First-principles data

formula	space group	expt.	functional	remark	result
Pt4AgAu	C2/m	-	r²SCAN	-	K_0 200 GPa
Ti3Al7	C2/m	-	r²SCAN	-	calculated density 3.52 g cm⁻³; formation energy ΔE_cp relative to the most competing phases 13 meV/atom; cohesion energy 4.37 eV per atom; electronic DOS g(E_F) 0.47 per eV per atom
(101) Ca5Pt3 surface	I4/mcm	-	r²SCAN	-	surface formation energy 0.8 J m⁻²
MoBO3	R-3c	-	r²SCAN+U	-	maximum local magnetic moment 1.82 μB; magnetization 0.00 T; energy by which FM order is favored over the best competing order -9 meV per magnetic atom
Ba3AlO3NH2	Fmm2	-	HSE	-	calculated bandgap 4.5 eV
ZnBeSe2	I-42d	-	a hybrid's calculation of manganese's light (HSE06 ΔSCF on r²SCAN+U's structure, scaled to measurement)	-	Mn²⁺ emission energy 2.09 eV
Al16P8I13Br11	P1	-	r²SCAN	-	shear modulus of elasticity 14 GPa; Young modulus 34 GPa
InAl2N3	Cmc2_1	-	r²SCAN	-	K_0 186 GPa
Cd2Zn2(SH)S3Br	P2_1/m	-	r²SCAN+rVV10	-	mean atomic volume 22 A^3/atom
(10-17) SrZr4C3N2 surface	R-3m	-	r²SCAN	-	surface formation energy 1.5 J m⁻²
LiGdCd10O8S4	P1	-	HSE	-	calculated smallest direct gap 1.56 eV
zinc silicate-III	Pnma	Zn2SiO4 (willemite, R-3): band gap 5.4 eV	HSE	-	calculated smallest direct gap 4.71 eV
Ni3GeV4O16	C2/m	-	r²SCAN+U	-	calculated density 4.34 g cm⁻³; formation energy ΔE_cp relative to the most competing phases 67 meV/atom
(100) Os2GaAl3 surface	Amm2	-	r²SCAN	may be polar	surface formation energy 2.0 J m⁻²
Y6RhTe5	C2/m	-	r²SCAN+rVV10	-	mean atomic volume 29 A^3/atom
CrRh2Te4	C2/m	-	r²SCAN	-	calculated density 7.80 g cm⁻³; formation energy ΔE_cp relative to the most competing phases 12 meV/atom; cohesion energy 3.78 eV per atom; electronic DOS g(E_F) 0.33 per eV per atom
Lu2SCl4	C2/c	-	r²SCAN	-	mean atomic volume 33 A^3/atom
Ta3Sn2C2	R-3m	-	r²SCAN	-	mean atomic volume 15 A^3/atom
PtGe11O24	C2	-	r²SCANh	-	calculated density 6.94 g cm⁻³
Al2O	P-3m1	-	r²SCAN+rVV10	-	shear modulus of elasticity 69 GPa; Young modulus 176 GPa
spinel CdAl2O4	Fd-3m	formation enthalpy -1917 kJ/mol (298 K, Kubaschewski's thermochemical tables)	HSE	-	formation energy -2.5 eV per atom
(0001) CaLa4O2N3 surface	R-3m	-	r²SCAN+rVV10	-	workfunction 3.0 eV
DyYF6	P321	-	HSE	4f levels left out	calculated bandgap 10.1 eV
KCl	F-43m	-	r²SCAN+rVV10	-	net magnetization 0.0 Bohr magnetons per atom